DFT results

Task: estimate the rev-vdW-DF2 result for a freestanding sheet of W2SeTe3 (remark: doubtful).
Answer: E_vac − E_VBM 4.64 eV

Task: estimate the r2SCAN result for NbMo3N4 (space group P-3m1, trigonal).
Answer: mean atomic volume 10.2 A^3/atom

Q: What does PBE give for Fe3Ni4Hg (space group Pmmm) (+1.6% biaxial strain in the (001) plane, other dimensions held)?
A: The D(E) averaged from about 0.2 eV below to about 0.2 eV above EF is 0.826 states/eV per atom, the near-EF spin polarization is -57.03 %, the largest atomic spin magnetic moment is 2.842 μB, the strain energy is 6.303 meV per atom and the average in-plane stress (σxx + σyy)/2 (tensile > 0) is 5.200 GPa.

Q: What does LDA give for WAsI (space group P-6m2, hexagonal) (at 1 GPa)?
A: The mean atomic volume is 20.5 A^3/atom.

Task: estimate the PBEsol+D3 result for cubic cesium cadmium tribromide.
Answer: bulk modulus B 34 GPa

Q: What does HSE06@PBE give for ZrSi4GeN8 (space group I-4)?
A: The computed energy gap is 3.82 eV.

Q: What does LDA give for GeSe (germanium(II) selenide) (space group P63/mmc, hexagonal)?
A: The mean atomic volume is 21.3 A^3/atom.
Experimentally, GeSe (Pnma) has a volume of 22.91 Å³/atom (diffraction).

Q: What does PET-OMat-S (machine-learned potential) give for Ba2Pd4PSb3 (space group P4mm)?
A: The lowest zone-center optical phonon frequency (negative if imaginary) is 38.54 1/cm.

Q: What does PBEsol give for NbTi3O8 (space group P2/m)?
A: The shortest distance between niobium and a neighbouring atom is 1.996 Å.

Q: What does PBEsol give for SrFe2ZrO6 (space group R32) (remark: doubtful: it includes the strain energy of another functional's geometry)?
A: The formation enthalpy is -2.15 eV per atom.

Task: estimate the PET-OMat-S (machine-learned potential) result for Mg3ZnS4 (space group Cmmm, orthorhombic) (at 6 GPa).
Answer: relative enthalpy ΔH vs. the R-3m polymorph 2.25 meV per atom

Q: What does PBEsol give for CoPd2Ni (space group Pmm2, orthorhombic)?
A: The mean atomic volume is 12.7 A^3/atom.